- P213 RhSi(100) on C2/c Bi2Se3O10(110): r2SCAN+rVV10 with HSE06 band edges (remark: this method failed a lab check: a barrier's change between two metals on one substrate) electron barrier height 1.02 eV, hole barrier height 3.67 eV
- CrB-type TaB(010)/cubic ScN(100) interface: r2SCAN+rVV10 with HSE06 band edges (remark: this method failed a lab check: a barrier's change between two metals on one substrate) electron barrier height 0.187 eV, hole barrier height 0.737 eV
- cubic BP(110)/cubic InAs(110) junction: r2SCAN+rVV10 with HSE06 band edges hole barrier from BP into InAs 0.433 eV, electron barrier from InAs into BP 2.09 eV
- B1 ErAs(100)/cubic PbSe(110) interface, fit 3: r2SCAN+rVV10 with HSE06 band edges (remark: this method failed a lab check: a barrier's change between two metals on one substrate; 4f levels left out) hole barrier height 0.647 eV
- hexagonal Mg(0001)/orthorhombic Sb2Se3(100) stack: r2SCAN+rVV10 (remark: this method failed a lab check: work of separation) work of separation 1.80 J/m²
- cubic LaSn3(100)/hexagonal AlN(10-10) stack: r2SCAN+rVV10 shortest nearest-neighbour distance across the interface 2.43 Å, interface dipole potential step ΔV -0.568 eV
- junction between ZnO and Mg0.25Cd0.0625Zn0.6875O, strained to ZnO (0001): HSE06 + SOC electron barrier from ZnO into Mg0.25Cd0.0625Zn0.6875O 0.166 eV, theoretical band gap of ZnO 2.47 eV, theoretical band gap of Mg0.25Cd0.0625Zn0.6875O 2.87 eV
- cubic AcH2(111)/vacancy-ordered double perovskite Cs2ZrCl6(111) stack: r2SCAN+rVV10 shortest nearest-neighbour distance across the interface 2.91 Å, interface dipole potential step ΔV -0.838 eV
- Ti6AlSn (P2_1/m): r2SCAN meta-GGA atomic volume 17.4 Å^3/atom
- ordered Mg0.25Zn0.75Te (I-42m): r2SCAN meta-GGA theoretical energy band gap 1.98 eV [expt.: Mg0.25Zn0.75Te (alloy, F-43m): band gap 2.4 eV (UV-vis-NIR transmittance)]
- WC-type ZrTe(10-11)/InSe(0001) [P6_3/mmc] interface, fit 2: r2SCAN+rVV10 with HSE06 band edges (remark: this method failed a lab check: a barrier's change between two metals on one substrate) electron barrier height 0.461 eV, hole barrier height 0.661 eV
- KGdThTe6 (Imm2): r2SCAN meta-GGA bulk modulus B_0 25 GPa
- SrAl2Sb2O7 (R32): r2SCAN meta-GGA bulk modulus B_0 65 GPa
- SnSe2/PtSeS van der Waals heterostructure: r2SCAN+rVV10 with HSE06 band edges (remark: this method failed a lab check: barrier for holes) hole barrier from PtSeS into SnSe2 -0.134 eV
- Pt(001) on LaAlO3(11−20) (rhombohedral perovskite structure): r2SCAN+rVV10 with HSE06 band edges electron barrier height 2.27 eV
- Pnma SrZnO2(001) on P63/mmc MoSe2(0001): r2SCAN+rVV10 with HSE06 band edges hole barrier from SrZnO2 into MoSe2 -1.37 eV, electron barrier from MoSe2 into SrZnO2 1.08 eV